Simulation summary

Task: estimate the PBEsol result for ZrSi2O6 [C2, no. 5] (uniaxial strain ∥ [010]: +3.6%).
Answer: V/N 16.2 Å³/atom

Task: estimate the r2SCAN result for ordered In0.4Ga0.4Al0.2As [R3m, no. 160] (R3m ordering, 43% unlike pairs).
Answer: V/N 25.0 Å³/atom

Q: What does LDA give for ordered AlP0.25As0.5Sb0.25 [Amm2, no. 38] (remark: doubtful: it includes the strain energy of another functional's geometry)?
A: The ΔEf is -0.38 eV per atom.

Q: What does PBEsol give for L12 Ru3Nb (-1.6% biaxial strain parallel to (001)) (remark: without LO-TO splitting)?
A: The ω_max(Γ) is 222 cm^-1.

Task: estimate the LDA result for ordered Sn0.5Ge0.5Se0.75Te0.25 [Pm, no. 6].
Answer: directional harmonic mean hole mass ⟨1/mh*⟩⁻¹ 0.375 mₑ

Q: What does CHGNet 0.3.0 (machine-learned potential) give for ordered W2Ga0.5Al0.5C [P-6m2, no. 187] (uniaxial strain ∥ [0001]: +0.5%)?
A: The strain energy Es is 0.059 meV atom⁻¹ and the uniaxial stress σ (positive in tension) is 0.254 GPa.

Q: What does MACE-MPA-0 (machine-learned potential) give for CoRh [P-6m2, no. 187]?
A: The V/N is 12.9 Å³/atom.

Task: estimate the PBEsol result for Al2NP [P3m1, no. 156].
Answer: K0 117 GPa

Q: What does PBEsol give for Al3Sc2B3N8 [Pm, no. 6] (pressure: 8 GPa)?
A: The V/N is 9.1 Å³/atom.

Task: estimate the PBEsol result for cubic TiCaO3 [Pm-3m, no. 221].
Answer: lowest ω_opt(Γ) (< 0 if imaginary) -141.4 cm^-1

Q: What does PBEsol give for ordered Ga0.25Al0.75As0.75Sb0.25 [Pmm2, no. 25]?
A: The directional harmonic mean hole mass ⟨1/mh*⟩⁻¹ is 0.171 mₑ, the G_Hill is 36.53 GPa, the VRH-averaged elastic modulus E is 92.49 GPa, the Poisson's ratio (Hill) is 0.266 and the calculated Vickers hardness (empirical relation) is 5.516 GPa.

Task: estimate the mBJ result for luzonite Ga0.75Al0.25As [P-43m, no. 215] (+2.4% biaxial strain parallel to (001)).
Answer: electron effective mass m* 0.10 mₑ

Task: estimate the PBEsol result for RhCo3 [Cmmm] (+0.8% biaxial strain in the (010) plane).
Answer: density of states within about 0.2 eV of the Fermi energy 1.325 states/eV per atom, spin polarization near the Fermi level -57.62 % and max. atomic spin moment ms 1.905 μB

Q: What does EAM (force field) give for NiFe5 [Cmmm, no. 65] (+1% strain along [100], no Poisson relaxation)?
A: The strain energy Es is 1.075 meV atom⁻¹ and the uniaxial stress σ (positive in tension) is 3.009 GPa.

Task: estimate the PET-OMat-S (machine-learned potential) result for CuFeOS [Pm] (remark: doubtful: it relaxed to a cell whose proportions differ from the given one's by over 8%).
Answer: V/N 14.6 Å³/atom
As measured, CuFeOS (P4/nmm) has a volume of 15.78 Å³/atom (296 K, diffraction).

Q: What does GFN1-xTB (tight binding) give for ordered MoS1.5Se0.25Te0.25 [Pm, no. 6] (shear strain of +0.75% between the [010] and [001] directions) (remark: doubtful: it relaxed to a cell whose proportions differ from the given one's by over 8%)?
A: The electron effective mass m* is 0.85 mₑ.

Q: What does PBEsol give for Ti2LaCsSe6 [P-6m2, no. 187]?
A: The ΔEf is -1.26 eV per atom.

Task: estimate the LDA result for PbRbIClBr [Pmmm, no. 47].
Answer: K0 29 GPa

Task: estimate the GFN1-xTB (tight binding) result for Mo2WNbS8 [P3m1, no. 156] (+2.25% equibiaxial strain in (0001), other strain components zero) (remark: doubtful: the average over energy may be far from the value at the Fermi level itself, and can even change the other way).
Answer: density of states within about 0.4 eV of the Fermi energy 0.248 states/eV per atom

Q: What does LDA give for a nanosheet of GaTe (+2.4% in-plane biaxial strain)?
A: The EA is 4.05 eV.

Task: estimate the r2SCAN result for B1 LiBr.
Answer: V/N 20.3 Å³/atom
In experiments on it, the volume is 20.81 Å³/atom (diffraction).

Task: estimate the TASK result for ordered Cd0.5Mg0.5S0.5Se0.5 [Pmm2, no. 25].
Answer: electron effective mass m* 0.26 mₑ

Q: What does PBE give for InAuSe2 [P3m1, no. 156] (remark: doubtful)?
A: The avg. Fermi velocity vF is 3.274 10⁵ m/s.

Task: estimate the PBEsol result for NaLiAs2Se4 [Cm] (-2% uniaxial strain along [010]).
Answer: electron effective mass m* 0.12 mₑ